Computed values

Task: estimate the Boltzmann equation in r2SCAN result for CdCu2S3SeSi (Cm).
Answer: share of the lattice thermal conductivity that is tunnelling between modes at 300 K by the Boltzmann equation in r2SCAN 2.67 %, ratio of the best direction's lattice thermal conductivity to the worst's at 300 K by the Boltzmann equation in r2SCAN 1.52, lattice thermal conductivity in its worst direction at 300 K by the Boltzmann equation in r2SCAN 2.97 W/(m K), mean width of the phonons, as a share of their frequency, in r2SCAN at 300 K 3.3 % and mean lattice thermal conductivity in r2SCAN at 300 K 3.94 W/(m K)

Q: What does r2SCAN+rVV10 give for the (310) surface of Mg3SbN (Pm-3m)?
A: The surface energy is 1.25 J/m2.

Q: What does HSE06 give for Ag2InGaS4 (I-4)?
A: The computed least direct gap is 1.83 eV.

Q: What does r2SCAN give for CuS8Zr4 (F-43m)?
A: The contrast of the reflectance between polarisations at 633 nm is 0 points, the mean ε2 of the transitions between bands from 800 to 2500 nm is 1.14, the mean absorption of a small sphere in water from 700 to 1350 nm is 2.1 μm² per μm³ and the mean absorption of a small sphere in water from 400 to 700 nm is 13.1 μm² per μm³.

Q: What does G0W0 from r2SCAN, with spin-orbit coupling where it matters, averaged at 300 K, over all directions give for rhombohedral barium titanate?
A: The mean electron mass by G0W0 is 1.80 mₑ.

Q: What does r2SCAN+rVV10 give for the (011) surface of TlSn2Se3 (Immm)?
A: The work function is 4.14 eV.

Task: estimate the HSE06+D3 result for antimony selenide (Sb2Se3) (R-3m).
Answer: density 6.27 g/cm³ and energy above competing phases 21 meV/atom
In experiments on Sb2Se3 (orthorhombic, Pnma), the density is 5.84 g/cm³.

Q: What does r2SCAN give for Pa3Si (Pm-3m)?
A: The formation energy is -0.32 eV/atom.

Q: What does r2SCAN give for CuRb2TaTe4 (Fddd)?
A: The magnetic moment is 0.00 μB/atom.

Task: estimate the r2SCAN+U result for olivine-type CaGeMnO4.
Answer: largest atomic moment 4.28 μB, magnetisation 0.00 T and lead of parallel spins over the best other order -4 meV per magnetic atom

Task: estimate the r2SCAN result for TaW4 (I4/m).
Answer: density 18.73 g/cm³, energy above competing phases 3 meV/atom, cohesive energy 8.05 eV/atom and states at Fermi level 0.35 per eV per atom

Q: What does Meep, on r2SCAN+rVV10 give for BiTe7Y4 (P-4m2)?
A: The wire-grid extinction ratio at 365 nm is 31.8 dB and the wire-grid transmittance at 365 nm is 64 %.

Q: What does r2SCAN give for the (1 0 3) surface plane of Cu2S2Sr (I41/amd)?
A: The surface energy is 0.52 J/m2.

Q: What does r2SCAN give for Ge2NiZr2 (C2/m)?
A: The root-mean-square Fermi velocity is 2.65 10⁵ m/s, the plasma frequency along a is 2.76 eV, the plasma frequency along b is 2.50 eV and the plasma frequency along c is 2.70 eV.

Q: What does r2SCAN give for Gd2O4Sr (Pnma)?
A: The largest atomic moment is 6.85 μB, the magnetisation is 0.00 T and the lead of parallel spins over the best other order is -3 meV per magnetic atom.
Experimentally, Gd2O4Sr (Pnma) has an ordered moment of 6.8 μB (for Gd, 1.6 K, powder neutron diffraction).

Q: What does HSE06 give for zinc aluminate spinel (Fd-3m)?
A: The lattice thermal conductivity in its best direction at 300 K by the Boltzmann equation in HSE06 is 29.45 W/(m K) and the rise in the lattice thermal conductivity in HSE06 at 300 K with one isotope of each element is 2.98 %.

Q: What does r2SCAN+rVV10 give for InSe8Zr4 (R-3m)?
A: The spin polarisation of the current, negative for the minority spin is 0.00 %, the root-mean-square Fermi velocity is 3.53 10⁵ m/s, the lowest plasma frequency of any direction is 0.75 eV, the resistivity times mean free path is 46.7 10⁻¹⁶ Ω m², the resistivity times mean free path, along the best axis is 33.2 10⁻¹⁶ Ω m² and the resistivity times mean free path, along the worst axis is 242.0 10⁻¹⁶ Ω m².

Q: What does r2SCAN give for GST124 (GeSb2Te4) (R3m)?
A: The electron-phonon coupling λ with 0.05 electrons per atom in r2SCAN is 1.17, the logarithmic mean energy of the phonons that couple with 0.05 electrons per atom in r2SCAN is 7.3 meV, the superconducting temperature by anisotropic theory with 0.05 electrons per atom in r2SCAN is 8.2 K and the superconducting temperature with 0.05 electrons per atom in r2SCAN is 8.1 K.

Q: What does r2SCAN give for the (1 3 1) surface plane of CaFe3O5 (Cmcm)?
A: The surface energy is 0.94 J/m2.

Q: What does r2SCAN with the gap of HSE06, with independent particles give for Sr2Ca2Bi2O (I4/mmm)?
A: The film's extinction coefficient k at 248 nm is 1.95 and the film's refractive index n at 248 nm is 2.28.

Q: What does r2SCAN give for CoNi2Sc4 (R-3m)?
A: The largest atomic moment is 0.98 μB, the magnetisation is 0.00 T, the size of the spin polarisation at Fermi level is 0.00 % and the lead of parallel spins over the best other order is -5 meV per magnetic atom.

Task: estimate the r2SCAN result for ZnBeTe2 (P-4m2).
Answer: density 5.35 g/cm³, energy above competing phases 19 meV/atom and cohesive energy 2.95 eV/atom

Q: What does rev-vdW-DF2 give for HfSb (Cmcm)?
A: The magnetic moment is 0.00 μB/atom.

Q: What does r2SCAN give for Mg6S5Se (C2/m)?
A: The electronic permittivity by r2SCAN is 5.04.